Crystal; Space group; Case; observed; Method; Remark; Result
A15 Ti3Pt; -; vanadium incorporated on the Pt sublattice, 1 in 8; -; r²SCAN; -; substitutional energy 3.5 eV
LiRaFeF6; P312; neutral F vacancy, 27-atom cell, from the pure elements; -; GGA-PBEsol; -; formation enthalpy 3.7 eV
orthorhombic Hf2ZrCoCu2Al3; Amm2; (110) surface, 7.5 Å film; -; r²SCAN; -; work function Φ 3.9 eV
monoclinic intermetallic Sc4Zr; C2/m; point defect Ti_{Sc}, 1 in 24; -; GGA-PBEsol; -; substitutional energy 0.3 eV
cubic strontium calcium silicide SrCaSi; F-43m; (110) surface, 12.9 Å film; -; r²SCAN; -; specific surface energy 0.7 J m-2
monoclinic intermetallic La2PdNiCu; P21/m; (010) surface, 8.3 Å film; -; HSEsol; -; work function Φ 2.9 eV
monoclinic Si; P21/m; (110) surface, 9.7 Å film, hydrogen-capped; bulk Si (diamond cubic, Fd-3m): band gap = 1.12 eV (300 K, absorptance spectroscopy with Tauc analysis); HISS; -; calculated bandgap energy 2.0 eV
K2MnI5; I4mm; (100) surface, 4.2 Å film; -; GGA-PBEsol; -; maximum site-projected spin moment 3.751 μ_B
monoclinic intermetallic PtAg2Cu3; Cm; point defect Au_{Pt}, 1 in 9; -; r²SCAN; -; "a 4.736 Å; b-axis length 2.734 Å; lattice constant c 13.30 Å; mean dopant–neighbour distance over the 12 closest atoms 2.785 Å; volume change per atom 0.410 %"
trigonal Pd2Te2SeS; P3m1; atomically thin sheet, 2 layers; -; r²SCAN; doubtful; work function Φ 6.1 eV
monoclinic Mo4S3Te5; Cm; -; -; GLLB-SC; -; calculated bandgap energy 0.5 eV
tetragonal magnesium nickel phosphide MgNiP; P4/nmm; (100) surface, 7.5 Å film; -; LDA; -; near-Fermi-level density of states (DOS, window half-width ≈ 0.2 eV) 0.582 states/eV per atom
orthorhombic calcium nickel oxide CaNi2O5; Pmmn; -; -; r²SCAN; -; "near-Fermi-level density of states (DOS, window half-width ≈ 0.4 eV) 0.233 states/eV per atom; spin polarisation near the Fermi level 26.21 %; maximum site-projected spin moment 0.834 μ_B"
Nb2CoSi2; Immm; -; -; r²SCAN; -; bulk modulus B0 222 GPa
orthorhombic Cd2OS; Cmc21; (110) surface, 3.5 Å film; -; r²SCAN; -; specific surface energy 0.4 J m-2
tetragonal intermetallic ZrTiPd2; P4/mmm; -; -; HSE; -; "near-Fermi-level density of states (DOS, window half-width ≈ 0.2 eV) 0.654 states/eV per atom; mean Fermi speed 4.931 10⁵ m/s"
Pb4SnS3Se2; Cm; (010) surface, 8.4 Å film; -; r²SCAN+rVV10; -; ionisation energy 4.7 eV
monoclinic MgNiP2O7; C2; point defect N_{O} (site 1 of 4), 1 in 21; -; r²SCAN; -; "total spin magnetic moment of the cell 6.999 μ_B; maximum site-projected spin moment 1.753 μ_B"
rhombohedral intermetallic Pd2NiAu; R-3m; (11-20) surface, 5.5 Å film; -; AM05; doubtful: it includes the strain energy of another functional's geometry; specific surface energy 1.9 J m-2
orthorhombic tantalum niobium arsenide TaNbAs2; Imm2; neutral point defect Va_{As} (next to 2 Nb and 4 Ta), under -2.4% of biaxial strain in the (001) plane ({001} on the underlying tetragonal axes), 36-atom cell, from the pure elements; -; SOGGA11; -; formation enthalpy 3.7 eV
tetragonal La2SbTe3; P4/nmm; neutral point defect Sb_{Te} (site 2 of 3), 24-atom cell; -; r²SCAN; -; "mean radial displacement of the defect's first coordination shell (positive outward) -0.013 Å; displacement d_max of the most displaced host atom 0.038 Å"
wurtz-kesterite Ag2ZnSiS4; -; point defect O_{S} (site 2 of 4), 1 in 16; undoped Ag2ZnSiS4 (Pc): optical gap = 3.28 eV (at an unstated temperature, by diffuse reflectance spectroscopy); r²SCAN+D3(BJ)-ATM; -; "calculated max. energy gap near EF 2.157 eV; calculated highest occupied to lowest unoccupied eigenvalue gap 2.157 eV"
Sr2PbO4-type Cd2SnO4; -; point defect As_{Cd}, 1 in 8; -; HSE; -; "calculated max. energy gap near EF 1.649 eV; calculated highest occupied to lowest unoccupied eigenvalue gap 0.000 eV"
orthorhombic mercury zinc sulfide HgZn2S3; Imm2; (100) surface, 5.8 Å film; -; HSE; -; "mean distance to the closest neighbouring atom 2.325 Å; height difference between the highest and lowest nuclei in the film 4.367 Å; minimum interatomic distance 2.265 Å"
hexagonal potassium gold telluride KAuTe; P63/mmc; point defect Sb_{Te}, 1 in 8; -; GGA-PBEsol; doubtful; "total spin magnetic moment of the cell 0.326 μ_B; maximum site-projected spin moment 0.025 μ_B"
tetragonal intermetallic Sc12TiIn3; P4/mmm; neutral point defect O_{i}, 32-atom cell, from the pure elements; -; BEEF-vdW; doubtful: it includes the strain energy of another functional's geometry; formation enthalpy -6.1 eV
rhombohedral intermetallic CoCuAl3; R3m; neutral point defect Va_{Co}, 35-atom cell, from the pure elements; -; HSE; doubtful: it includes the strain energy of another functional's geometry; formation enthalpy 1.8 eV
tetragonal intermetallic CuAl6; I4/mmm; point defect Ag_{Cu}, 1 in 5; -; LDA; doubtful: it includes the strain energy of another functional's geometry; substitutional energy 0.4 eV
tetragonal potassium thallium tantalum selenide KTl2TaSe4; I-42m; -; -; PBE0-1/3; -; "calculated max. energy gap near EF 4.055 eV; calculated highest occupied to lowest unoccupied eigenvalue gap 4.055 eV"
orthorhombic intermetallic Mo2Ir5Pt; Amm2; -; -; GGA-PBEsol; -; atomic volume 14 Å³ per atom
orthorhombic intermetallic MgScNi; Cmcm; (001) surface, 5.7 Å film; -; mBEEF; -; calculated bandgap energy 0.0 eV
orthorhombic B2NP; Pmc21; (110) surface, 10.0 Å film; -; PET-OMAD-S (machine-learned potential); -; specific surface energy 0.6 J m-2